DFT results

ScFe2In [Pmma]
functional: DFT-r2SCAN
remark: metallic, and in good metals electrons carry most of the heat
bulk over shear modulus: 1.69
longitudinal sound speed: 5.09 km/s
transverse sound speed: 2.93 km/s
mean sound speed: 3.25 km/s
Debye temperature: 376 K
minimum lattice thermal conductivity: 0.92 W/(m K)

NbN [I41md]
functional: DFT-r2SCAN
bulk over shear modulus: 1.35
longitudinal sound speed: 8.97 km/s
transverse sound speed: 5.47 km/s
mean sound speed: 6.05 km/s
Debye temperature: 813 K
minimum lattice thermal conductivity: 2.3 W/(m K)
observed: NbN (hexagonal epsilon-NbN, P63/mmc): longitudinal speed of sound = 8.77 km/s (ceramic, 300 K, ultrasonic interferometry), transverse speed of sound = 4.91 km/s (ceramic, 300 K, ultrasonic interferometry), Debye temperature = 738 K (ceramic, 300 K, from elastic constants, ultrasonic interferometry)

Ca2OTe [P4/nmm]
functional: DFT-r2SCAN
bulk over shear modulus: 2.82
longitudinal sound speed: 4.54 km/s
transverse sound speed: 2.23 km/s
mean sound speed: 2.50 km/s
Debye temperature: 262 K
minimum lattice thermal conductivity: 0.62 W/(m K)

Cr2TiSe4 [Cm]
functional: DFT-r2SCAN
remark: metallic, and in good metals electrons carry most of the heat
bulk over shear modulus: 1.87
longitudinal sound speed: 4.59 km/s
transverse sound speed: 2.56 km/s
mean sound speed: 2.85 km/s
Debye temperature: 311 K
minimum lattice thermal conductivity: 0.73 W/(m K)

Ti4NiAg [P4/mmm]
functional: DFT-r2SCAN
remark: metallic, and in good metals electrons carry most of the heat
bulk over shear modulus: 2.35
longitudinal sound speed: 5.72 km/s
transverse sound speed: 2.98 km/s
mean sound speed: 3.34 km/s
Debye temperature: 396 K
minimum lattice thermal conductivity: 1.0 W/(m K)

Ca5Rh2Ag [I4/mcm]
functional: DFT-r2SCAN
remark: metallic, and in good metals electrons carry most of the heat
bulk over shear modulus: 2.14
longitudinal sound speed: 3.83 km/s
transverse sound speed: 2.05 km/s
mean sound speed: 2.29 km/s
Debye temperature: 229 K
minimum lattice thermal conductivity: 0.50 W/(m K)

C10H18CaCl2N2O4 [P21/c]
functional: r²SCAN+rVV10
bulk over shear modulus: 2.60
longitudinal sound speed: 4.46 km/s
transverse sound speed: 2.25 km/s
mean sound speed: 2.52 km/s
Debye temperature: 357 K
minimum lattice thermal conductivity: 1.1 W/(m K)

TiTaSbO6 [P-1]
functional: DFT-r2SCAN
bulk over shear modulus: 1.76
longitudinal sound speed: 5.61 km/s
transverse sound speed: 3.19 km/s
mean sound speed: 3.55 km/s
Debye temperature: 458 K
minimum lattice thermal conductivity: 1.3 W/(m K)

NbCo5Al4 [P4/mmm]
functional: DFT-r2SCAN
remark: metallic, and in good metals electrons carry most of the heat
bulk over shear modulus: 1.39
longitudinal sound speed: 6.89 km/s
transverse sound speed: 4.18 km/s
mean sound speed: 4.62 km/s
Debye temperature: 600 K
minimum lattice thermal conductivity: 1.6 W/(m K)

ordered IrGa0.8Al0.2 [P4/mmm]
functional: DFT-r2SCAN
remark: metallic, and in good metals electrons carry most of the heat
bulk over shear modulus: 4.56
longitudinal sound speed: 4.54 km/s
transverse sound speed: 1.87 km/s
mean sound speed: 2.12 km/s
Debye temperature: 263 K
minimum lattice thermal conductivity: 0.80 W/(m K)

MgRuIrSi [F-43m]
functional: DFT-r2SCAN
remark: metallic, and in good metals electrons carry most of the heat
bulk over shear modulus: 2.02
longitudinal sound speed: 5.90 km/s
transverse sound speed: 3.22 km/s
mean sound speed: 3.59 km/s
Debye temperature: 453 K
minimum lattice thermal conductivity: 1.2 W/(m K)

HfRh4Zn2Sn [P4/mmm]
functional: DFT-r2SCAN
remark: metallic, and in good metals electrons carry most of the heat
bulk over shear modulus: 2.83
longitudinal sound speed: 4.98 km/s
transverse sound speed: 2.44 km/s
mean sound speed: 2.74 km/s
Debye temperature: 331 K
minimum lattice thermal conductivity: 0.90 W/(m K)

Y6Ge2Te3S [C2/m]
functional: r²SCAN+rVV10
remark: metallic, and in good metals electrons carry most of the heat
bulk over shear modulus: 1.55
longitudinal sound speed: 4.83 km/s
transverse sound speed: 2.84 km/s
mean sound speed: 3.15 km/s
Debye temperature: 315 K
minimum lattice thermal conductivity: 0.66 W/(m K)

C20H16Cu2N4O21V8 [P-1]
functional: r²SCAN+rVV10
bulk over shear modulus: 1.60
longitudinal sound speed: 4.08 km/s
transverse sound speed: 2.38 km/s
mean sound speed: 2.64 km/s
Debye temperature: 352 K
minimum lattice thermal conductivity: 0.98 W/(m K)

Mg3IrPd2Sn3 [P-62m]
functional: DFT-r2SCAN
remark: metallic, and in good metals electrons carry most of the heat
bulk over shear modulus: 4.41
longitudinal sound speed: 3.88 km/s
transverse sound speed: 1.62 km/s
mean sound speed: 1.83 km/s
Debye temperature: 206 K
minimum lattice thermal conductivity: 0.57 W/(m K)

Cs2MgFe(CN)6 [Fm-3m]
functional: DFT-r2SCAN
bulk over shear modulus: 3.09
longitudinal sound speed: 5.13 km/s
transverse sound speed: 2.44 km/s
mean sound speed: 2.75 km/s
Debye temperature: 315 K
minimum lattice thermal conductivity: 0.83 W/(m K)

Sr2Au7Zn12 [P-6]
functional: DFT-r2SCAN
remark: metallic, and in good metals electrons carry most of the heat
bulk over shear modulus: 3.90
longitudinal sound speed: 3.34 km/s
transverse sound speed: 1.46 km/s
mean sound speed: 1.65 km/s
Debye temperature: 187 K
minimum lattice thermal conductivity: 0.51 W/(m K)

La2Ir2Si2C [C2/m]
functional: DFT-r2SCAN
remark: metallic, and in good metals electrons carry most of the heat
bulk over shear modulus: 1.82
longitudinal sound speed: 4.57 km/s
transverse sound speed: 2.57 km/s
mean sound speed: 2.86 km/s
Debye temperature: 318 K
minimum lattice thermal conductivity: 0.75 W/(m K)

LaAu5S4 [P-1]
functional: DFT-r2SCAN
bulk over shear modulus: 2.69
longitudinal sound speed: 2.34 km/s
transverse sound speed: 1.17 km/s
mean sound speed: 1.31 km/s
Debye temperature: 136 K
minimum lattice thermal conductivity: 0.32 W/(m K)

Cd2Sn2As3P [C2]
functional: r²SCAN+rVV10
bulk over shear modulus: 2.24
longitudinal sound speed: 4.18 km/s
transverse sound speed: 2.21 km/s
mean sound speed: 2.47 km/s
Debye temperature: 245 K
minimum lattice thermal conductivity: 0.53 W/(m K)

CaMgAu2Zn2 [P-3m1]
functional: DFT-r2SCAN
remark: metallic, and in good metals electrons carry most of the heat
bulk over shear modulus: 2.35
longitudinal sound speed: 3.59 km/s
transverse sound speed: 1.87 km/s
mean sound speed: 2.09 km/s
Debye temperature: 231 K
minimum lattice thermal conductivity: 0.56 W/(m K)

K2MnCl2F2 [I4/mmm]
functional: r²SCAN+U
bulk over shear modulus: 1.87
longitudinal sound speed: 4.53 km/s
transverse sound speed: 2.53 km/s
mean sound speed: 2.82 km/s
Debye temperature: 306 K
minimum lattice thermal conductivity: 0.71 W/(m K)

chalcopyrite LiGaTe2
functional: r²SCAN+rVV10
bulk over shear modulus: 2.20
longitudinal sound speed: 3.29 km/s
transverse sound speed: 1.75 km/s
mean sound speed: 1.96 km/s
Debye temperature: 188 K
minimum lattice thermal conductivity: 0.40 W/(m K)

Ca2NiPt3Ge4 [P-4m2]
functional: DFT-r2SCAN
remark: metallic, and in good metals electrons carry most of the heat
bulk over shear modulus: 4.04
longitudinal sound speed: 4.09 km/s
transverse sound speed: 1.77 km/s
mean sound speed: 2.00 km/s
Debye temperature: 226 K
minimum lattice thermal conductivity: 0.61 W/(m K)

Y4Mg3Ni [P4/mmm]
functional: DFT-r2SCAN
remark: metallic, and in good metals electrons carry most of the heat
bulk over shear modulus: 2.25
longitudinal sound speed: 4.45 km/s
transverse sound speed: 2.35 km/s
mean sound speed: 2.63 km/s
Debye temperature: 266 K
minimum lattice thermal conductivity: 0.59 W/(m K)

HfMnZn4 [F-43m]
functional: DFT-r2SCAN
remark: metallic, and in good metals electrons carry most of the heat
bulk over shear modulus: 1.74
longitudinal sound speed: 4.51 km/s
transverse sound speed: 2.57 km/s
mean sound speed: 2.86 km/s
Debye temperature: 346 K
minimum lattice thermal conductivity: 0.89 W/(m K)

TaVMn [Imma]
functional: DFT-r2SCAN
remark: metallic, and in good metals electrons carry most of the heat
bulk over shear modulus: 1.89
longitudinal sound speed: 5.38 km/s
transverse sound speed: 3.00 km/s
mean sound speed: 3.34 km/s
Debye temperature: 410 K
minimum lattice thermal conductivity: 1.1 W/(m K)

La4GePTe2 [P2/m]
functional: r²SCAN+rVV10
remark: metallic, and in good metals electrons carry most of the heat
bulk over shear modulus: 1.74
longitudinal sound speed: 4.32 km/s
transverse sound speed: 2.47 km/s
mean sound speed: 2.74 km/s
Debye temperature: 258 K
minimum lattice thermal conductivity: 0.52 W/(m K)

Nb2NiSe6 [C2/m]
functional: r²SCAN+rVV10
remark: metallic, and in good metals electrons carry most of the heat
bulk over shear modulus: 1.95
longitudinal sound speed: 3.35 km/s
transverse sound speed: 1.85 km/s
mean sound speed: 2.06 km/s
Debye temperature: 220 K
minimum lattice thermal conductivity: 0.50 W/(m K)

Sr3Al2Ge3 [Cmcm]
functional: DFT-r2SCAN
remark: metallic, and in good metals electrons carry most of the heat
bulk over shear modulus: 1.66
longitudinal sound speed: 4.19 km/s
transverse sound speed: 2.42 km/s
mean sound speed: 2.69 km/s
Debye temperature: 271 K
minimum lattice thermal conductivity: 0.58 W/(m K)

Sc2Ru4Ga3 [C2/m]
functional: DFT-r2SCAN
remark: metallic, and in good metals electrons carry most of the heat
bulk over shear modulus: 2.43
longitudinal sound speed: 5.44 km/s
transverse sound speed: 2.80 km/s
mean sound speed: 3.14 km/s
Debye temperature: 378 K
minimum lattice thermal conductivity: 1.0 W/(m K)

Nb4Ir5Sb5 [I-4]
functional: DFT-r2SCAN
bulk over shear modulus: 2.48
longitudinal sound speed: 4.85 km/s
transverse sound speed: 2.48 km/s
mean sound speed: 2.78 km/s
Debye temperature: 299 K
minimum lattice thermal conductivity: 0.72 W/(m K)